First-principles data

Cr1 N3 Nb1 Ta1 in P3m1, trigonal was studied in PET-OMat-S (machine-learned potential), where its volume equals 10 Å³/atom. As measured, unstrained MnB4 (C2/m) has a volume of 7.33 Å³/atom (diffraction). Within PET-OMat-S (machine-learned potential), manganese tetraboride in Pnnm, orthorhombic (under biaxial strain of +1% in the (100) plane) is found to have a volume of 7 Å³/atom. Within DFT (PBEsol), Co6 Fe1 Mn1 in Cmmm, orthorhombic (remark: doubtful) is found to have a volume of 10 Å³/atom. Within r2SCAN meta-GGA, Ge5 Sn2 Te7 in R-3m, rhombohedral is found to have a volume of 28 Å³/atom.